cubic HfTe₂ (Fd-3m) | DFT (LDA) | calculated band gap 0.00 eV
monoclinic ordered Ga₀.₅Al₀.₅As (Cm), -0.8% biaxial strain parallel to (100) | WC | calculated band gap 1.02 eV
tetragonal ordered Hf₀.₅Zr₀.₅O₂ (I4₁/a) | HSEsol | calculated band gap 5.88 eV
tetragonal KLaTi₂O₆ (P4/mmm), Amm2 symmetry before relaxation | GW (G0W0@PBEsol) | calculated band gap 3.41 eV
orthorhombic Ba₂ZnAsBi (Ima2) | DFT-PBE | calculated band gap 0.42 eV
tetragonal PbTiO₃ (P4mm), uniaxially strained by -0.8% along [110] | optB88-vdW | calculated band gap 1.66 eV
HfZrTa2S8 (P2/m), -3% uniaxial strain along [010] | DFT (LDA) | calculated band gap 0.00 eV
rhombohedral ordered In₀.₅Ga₀.₅N (R-3m) | PW91 | calculated band gap 0.39 eV; vs experiment: In0.5Ga0.5N (alloy, wurtzite, P63mc): band gap 1.75 eV (film, 295 K, optical absorption)